Computed values

HFeS2 [Cmcm], at 3 GPa; DFT (LDA) (remark: doubtful); theoretical Eg 0.0 eV
calcium aluminum hafnium oxide (CaAl2HfO6) [Imm2, No. 44], in the SrAl2HfO6 lattice; revPBE; theoretical Eg 4.1 eV
TiSi3O8 [C2]; hybrid DFT (HSE06); theoretical Eg 6.3 eV
cobalt nickel silicide (CoNi7Si4) [P-3m1, No. 164], at p = 5 GPa; BLYP; theoretical Eg 0.0 eV
VMoN2 [P63/mmc], +1.6% biaxial strain in the (0001) plane, other dimensions held; LAK; theoretical Eg 0.0 eV
ZrSi5N8 [I-4, No. 82], uniaxial [100] strain of +1.6%, laterally clamped; HSE06@PBE; theoretical Eg 4.5 eV
Li3Ag5O4 [C2/m], on the lattice of In3Ag5O4; hybrid DFT (HSE06); theoretical Eg 1.7 eV
potassium niobium selenide (KNbSe3) [R3m, No. 160], at p = 3 GPa; DFT (r2SCAN) (remark: doubtful: the gap is so narrow that the bands may be crossed or inverted); theoretical Eg 0.1 eV
MgCdSSe [Pmm2, No. 25]; hybrid DFT (HSE06); theoretical Eg 2.7 eV
MgGeN2 (magnesium germanium nitride) [R3m, No. 160]; GW (G0W0@PBE); theoretical Eg 1.2 eV; vs measured: MgGeN2 (Pna21): band gap 4.28 eV (film, optical transmittance)
CuNi2O4 [Fd-3m]; PW91; theoretical Eg 0.0 eV
zirconium niobium molybdenum nitride (ZrNb2MoN4) [P2/m, No. 10]; DFT-PBEsol; theoretical Eg 0.0 eV
magnesium indium aluminum oxide (MgInAlO4) [R3m, No. 160], uniaxially strained by +1% along [1-100]; DFT-PBE; theoretical Eg 2.5 eV
Hf4ZrC2N3 [Imm2], +1% biaxial strain in the (001) plane, other dimensions held; PBE+SOC; theoretical Eg 0.0 eV
BaSrTi2O6 (BST 50/50) [R3m, No. 160], biaxial ε∥ = +1%, (0001) plane; r2SCANh; theoretical Eg 3.4 eV; vs measured: Ba0.5Sr0.5TiO3 (alloy, Pm-3m): optical gap 3.05 eV (film, spin-coated at 5500 rpm on Si, annealed at 850 C, Tauc plot from reflectance)
indium gallium aluminum phosphide (In2Ga2AlP5) [R3m, No. 160], (0001)-plane biaxial strain: -3.6%, cell clamped out of plane; DFT-PBEsol; theoretical Eg 0.7 eV